RPBE gives vuorelainenite (MnV2O4) a volume per atom of 11.2 Å3/atom. Experiment gives it a volume of 11.04 Å³/atom (diffraction). LDA predicts that CuAu-I-type MnPt has a volume per atom of 13.5 Å3/atom. Experimentally, it has a volume of 14.66 Å³/atom (diffraction). PBEsol predicts that farringtonite (Mg3(PO4)2) has a volume per atom of 12.3 Å3/atom. When it is measured, the volume is 12.24 Å³/atom (296 K, diffraction). HSEsol gives Sm2Mn3Sb4S12 (C2/m) a volume per atom of 21.3 Å3/atom. In the lab, it shows a volume of 22.05 Å³/atom (293 K, diffraction). r²SCAN-L predicts that rock-salt TiC has a volume per atom of 10.1 Å3/atom. In the lab, TiC (Fm-3m) shows a volume of 10.13 Å³/atom (diffraction). r²SCAN gives cubic SrF2 a volume per atom of 16.2 Å3/atom. In the lab, SrF2 (Fm-3m) shows a volume of 16.26 Å³/atom (diffraction). r²SCAN+D3 gives Cs2CdSn3Se8 (P2_12_12_1) a volume per atom of 33.8 Å3/atom. As measured, it has a volume of 33.44 Å³/atom (293 K, diffraction). r²SCAN, at 300 K with vibrations gives zinc-blende ZnS (F-43m) a volume per atom of 19.7 Å3/atom. Experimentally, ZnS (F-43m) has a volume of 19.78 Å³/atom (diffraction). vdW-DF-cx predicts that Na2WO4 (Fd-3m) has a volume per atom of 13.8 Å3/atom. In the lab, it shows a volume of 13.59 Å³/atom (298 K, diffraction). vdW-DF-cx gives CsVO3 (Pbcm) a volume per atom of 19.0 Å3/atom. Measurements on CsVO3 (Pbcm) find a volume of 19.11 Å³/atom (diffraction). HSE06 gives cubic La2O3 (Ia-3) a volume per atom of 18.3 Å3/atom. When La2O3 (Ia-3) is measured, the volume is 18.62 Å³/atom (diffraction). PBE predicts that inverse Heusler Fe2CoSi has a volume per atom of 11.0 Å3/atom. LAK gives monazite-type EuPO4 a volume per atom of 12.1 Å3/atom. Experiment gives EuPO4 (P21/c) a volume of 11.73 Å³/atom (diffraction). PBE predicts that BeAl2O4 (Pnma) has a volume per atom of 8.4 Å3/atom. In experiments on it, the volume is 8.16 Å³/atom (diffraction). RPBE gives NaBa4Sb3O12 (Im-3m) a volume per atom of 15.3 Å3/atom. When NaBa4Sb3O12 (Im-3m) is measured, the volume is 14.18 Å³/atom (298 K, diffraction). RPBE predicts that LiNO3 (R-3c) has a volume per atom of 11.1 Å3/atom. r²SCAN0 gives CsLu7S11 (Cmce) a volume per atom of 25.4 Å3/atom. In experiments on it, the volume is 25.13 Å³/atom (293 K, diffraction). HSE06+D3 predicts that C (Fd-3m) has a volume per atom of 5.5 Å3/atom. When it is measured, the volume is 5.67 Å³/atom (303 K, diffraction). SCAN gives YAlO3 perovskite a volume per atom of 10.1 Å3/atom. Measurements on YAlO3 (P63/mmc) find a volume of 12.34 Å³/atom (diffraction). LDA predicts that HgCl (I4/mmm) has a volume per atom of 24.9 Å3/atom. When it is measured, the volume is 27.35 Å³/atom (diffraction). SCAN predicts that hauerite (MnS2) (Pa-3) has a volume per atom of 18.4 Å3/atom. When it is measured, the volume is 18.76 Å³/atom (diffraction). revPBE+D3 gives jadarite NaLiHSiB3O8 a volume per atom of 10.0 Å3/atom. As measured, it has a volume of 9.90 Å³/atom (298 K, diffraction). vdW-DF3-opt2 predicts that alpha-MnMoO4 has a volume per atom of 13.9 Å3/atom. In experiments on it, the volume is 14.23 Å³/atom (diffraction). PBEsol predicts that LiCa3OsO6 (R-3c) has a volume per atom of 11.8 Å3/atom. In experiments on it, the volume is 12.17 Å³/atom (290 K, diffraction). rev-vdW-DF2 gives Li2MoO3(TeO3) (P2_1/c) a volume per atom of 12.2 Å3/atom. Measurements on Li2MoO3(TeO3) (P21/c) find a volume of 12.17 Å³/atom (293 K, diffraction). r²SCAN gives skutterudite CoAs3 (Im-3) a volume per atom of 17.2 Å3/atom. Measurements on CoAs3 (Im-3) find a volume of 17.26 Å³/atom (diffraction). PBE0 gives linnaeite (Co3S4) a volume per atom of 15.6 Å3/atom. When it is measured, the volume is 14.91 Å³/atom (diffraction). PBEsol, at 300 K with vibrations, on the crystal relaxed again in that predicts that filled skutterudite CeFe4P12 (Im-3) has a volume per atom of 13.6 Å3/atom. rev-vdW-DF2 predicts that CsGdHgSe3 (Cmcm) has a volume per atom of 31.4 Å3/atom. When it is measured, the volume is 30.58 Å³/atom (153 K, diffraction). HSE06+D3 gives clinopyroxene LiCrGe2O6 (P2_1/c) a volume per atom of 10.6 Å3/atom. Measurements on it find a volume of 10.79 Å³/atom (295 K, diffraction). B3LYP gives altaite (PbTe) a volume per atom of 37.0 Å3/atom. In experiments on it, the volume is 33.36 Å³/atom (120 K, diffraction). PBE0 gives V6O13 (C2/m) a volume per atom of 11.4 Å3/atom. Experimentally, it has a volume of 11.49 Å³/atom (diffraction).